Calculated properties

compound & space group & theory & remark & ΔH_f [eV atom⁻¹] & expt. \\
\hline
BeTa3Ga & Cmmm & PET-OMat-S (machine-learned potential) & - & -0.2 & - \\
orthorhombic La4N2S3 & Pnnm & DFT-LDA & doubtful: it includes the strain energy of another functional's geometry & -2.1 & - \\
monoclinic Cd5PbSe5Te & Cm & PET-OMat-S+D3(BJ) (machine-learned potential) & - & -0.5 & - \\
CuPt-ordered GaP0.5As0.5 & - & r2SCAN meta-GGA & doubtful: it includes the strain energy of another functional's geometry & -0.5 & - \\
ferroelectric TaLiO3 & R3c & DFT (PBE) & doubtful: it includes the strain energy of another functional's geometry & -2.8 & formation enthalpy -1416 kJ/mol (rhombohedral, powder, 298 K, oxide melt solution calorimetry with thermochemical cycle) \\
β-Ge3N4 & P63/m & revPBE+D3(BJ) & doubtful: it includes the strain energy of another functional's geometry & 0.0 & Ge3N4 (phase not stated): formation enthalpy -68.2 kJ/mol (298 K) \\
monoclinic ordered Sn0.2Si0.3Ge0.5 & Cm & WC & doubtful: it includes the strain energy of another functional's geometry & 0.1 & - \\
tetragonal Zr2CN & P4/nmm & SevenNet-0 (machine-learned potential) & - & -1.3 & - \\
fluorite-type CuAl2 & - & PET-OMat-S (machine-learned potential) & - & -0.2 & CuAl2 (I4/mcm): formation enthalpy -9.75 kcal/mol (298 K) \\
orthorhombic WHf4C5 & Immm & PET-MAD-S 1.6 (machine-learned potential) & - & -0.9 & - \\
Cs4Sn3PbI12 & Pm & DFT (PBE) & - & -1.1 & - \\
orthorhombic ScBaO2I & Cmcm & r2SCAN+D3(BJ)-ATM & doubtful: it includes the strain energy of another functional's geometry & -3.1 & - \\
trigonal MoTiC & P3m1 & DFT-LDA & doubtful: it includes the strain energy of another functional's geometry & -0.5 & - \\
orthorhombic GaIn2P2As & Imm2 & DFT (PBEsol) & - & -0.3 & - \\
ScGaAl2N4 & Pm & DFT (PBEsol) & - & -1.3 & - \\
hexagonal CdMgCaS3 & P-62m & rev-vdW-DF2 & doubtful: it includes the strain energy of another functional's geometry & -1.4 & - \\